{"compound": "Zr2CN", "space_group": "R-3m", "method": "PBEsol", "calculated density [g/cm³]": 7.036, "mean nearest-neighbour (NN) spacing [Å]": 2.306, "length of lattice vector a [Å]": 3.265, "unit-cell edge length c [Å]": 15.99, "mean distance d_avg of the 6 nearest atoms from the Zr site [Å]": 2.308}
{"compound": "YSc2InN4", "space_group": "I-4m2", "method": "PBEsol", "calculated density [g/cm³]": 5.884, "mean nearest-neighbour (NN) spacing [Å]": 2.237}
{"compound": "cubic NbC", "system": "under biaxial strain of +2.25% in the (001) plane", "method": "PBE", "calculated density [g/cm³]": 7.487, "mean nearest-neighbour (NN) spacing [Å]": 2.222, "shortest Nb nearest-neighbour distance [Å]": 2.222, "longest Nb–neighbour distance in the first coordination sphere [Å]": 2.288, "lattice strain Δd/d0 of the (001) planes [%]": -0.733, "experiment": "unstrained NbC (B1 (NaCl), Fm-3m): density = 7.79 g/cm³"}
{"compound": "ScAlN2", "space_group": "R-3m", "system": "R-3m order with 38% unlike pairs", "method": "r2SCAN", "calculated density [g/cm³]": 4.213, "mean nearest-neighbour (NN) spacing [Å]": 2.121, "length of lattice vector a [Å]": 3.036, "unit-cell edge length c [Å]": 59.23}
{"compound": "Hf3O", "space_group": "P312", "method": "PBEsol", "calculated density [g/cm³]": 13.73, "mean nearest-neighbour (NN) spacing [Å]": 2.255, "length of lattice vector a [Å]": 5.523, "unit-cell edge length c [Å]": 15.15, "mean distance d_avg of the 2 nearest atoms from the Hf site [Å]": 2.257}
{"compound": "HfTa2MoC4", "space_group": "Pmm2", "method": "r2SCAN", "calculated density [g/cm³]": 12.63, "mean nearest-neighbour (NN) spacing [Å]": 2.219, "length of lattice vector a [Å]": 3.164, "unit cell dimension b [Å]": 4.482, "unit-cell edge length c [Å]": 6.344, "mean distance d_avg of the 6 nearest atoms from the Mo site [Å]": 2.255}
{"compound": "Al", "space_group": "Fm-3m", "method": "PBE", "calculated density [g/cm³]": 2.721, "mean nearest-neighbour (NN) spacing [Å]": 2.856, "length of lattice vector a [Å]": 4.038, "mean distance d_avg of the 12 nearest atoms from the Al site [Å]": 2.856, "experiment": "density = 2.7 g/cm³ (cubic, 293 K), a = 4.03 Å (0 K)"}
{"compound": "Tl6WO6", "space_group": "R-3", "method": "PBE", "calculated density [g/cm³]": 7.951, "mean nearest-neighbour (NN) spacing [Å]": 2.155, "length of lattice vector a [Å]": 9.757, "unit-cell edge length c [Å]": 11.45, "mean distance d_avg of the 6 nearest atoms from the W site [Å]": 1.953}
{"compound": "TiMoC2", "space_group": "P4/mmm", "method": "PBEsol", "calculated density [g/cm³]": 6.990, "mean nearest-neighbour (NN) spacing [Å]": 2.144, "length of lattice vector a [Å]": 3.049, "unit-cell edge length c [Å]": 4.288, "mean distance d_avg of the 6 nearest atoms from the Mo site [Å]": 2.152}
{"compound": "SnS2", "space_group": "P63/mmc", "method": "PBE+D3(BJ)", "calculated density [g/cm³]": 4.574, "mean nearest-neighbour (NN) spacing [Å]": 2.625, "length of lattice vector a [Å]": 3.588, "unit-cell edge length c [Å]": 11.91, "shortest Sn nearest-neighbor distance [Å]": 2.625, "experiment": "SnS2 (berndtite, P-3m1): density = 4.5 g/cm³ (synthetic)"}
{"compound": "RuNiSi2", "space_group": "Pmc21", "method": "PBEsol", "calculated density [g/cm³]": 7.129, "mean nearest-neighbour (NN) spacing [Å]": 2.331, "length of lattice vector a [Å]": 3.003, "unit cell dimension b [Å]": 6.042, "unit-cell edge length c [Å]": 5.545, "mean distance d_avg of the 6 nearest atoms from the Ru site [Å]": 2.424}
{"compound": "Y2GaN3", "space_group": "I4/mmm", "method": "PBEsol", "calculated density [g/cm³]": 6.131, "mean nearest-neighbour (NN) spacing [Å]": 2.183, "length of lattice vector a [Å]": 3.377, "unit-cell edge length c [Å]": 13.76, "mean distance d_avg of the 6 nearest atoms from the Y site [Å]": 2.376}
{"compound": "EuLi2Ag3", "space_group": "Cmmm", "method": "PBEsol", "calculated density [g/cm³]": 6.958, "mean nearest-neighbour (NN) spacing [Å]": 2.774, "length of lattice vector a [Å]": 5.280, "unit cell dimension b [Å]": 9.817, "unit-cell edge length c [Å]": 4.507, "mean distance d_avg of the 8 nearest atoms from the Li site [Å]": 2.712}
{"compound": "L10 CoPt", "space_group": "P4/mmm", "method": "PBEsol", "calculated density [g/cm³]": 16.33, "mean nearest-neighbour (NN) spacing [Å]": 2.623, "length of lattice vector a [Å]": 2.656, "unit-cell edge length c [Å]": 3.662, "mean distance d_avg of the 12 nearest atoms from the Co site [Å]": 2.634, "experiment": "a = 2.691, c = 3.684 Å (diffraction); CoPt (phase not stated): density = 15.7 g/cm³ (X-ray density)"}
{"compound": "Cu3Au-type Pt3Zn", "system": "uniaxial strain ε = +1% along [001]", "method": "PBEsol", "calculated density [g/cm³]": 18.54, "mean nearest-neighbour (NN) spacing [Å]": 2.729, "shortest Pt nearest-neighbour distance [Å]": 2.729, "longest Pt–neighbour distance in the first coordination sphere [Å]": 2.748, "mean lateral strain ε_lat [%]": -0.399}
{"compound": "Sr4N2O", "space_group": "I4/mmm", "method": "PBE", "calculated density [g/cm³]": 4.253, "mean nearest-neighbour (NN) spacing [Å]": 2.410, "length of lattice vector a [Å]": 4.718, "unit-cell edge length c [Å]": 13.84, "mean distance d_avg of the 9 nearest atoms from the N site [Å]": 3.123}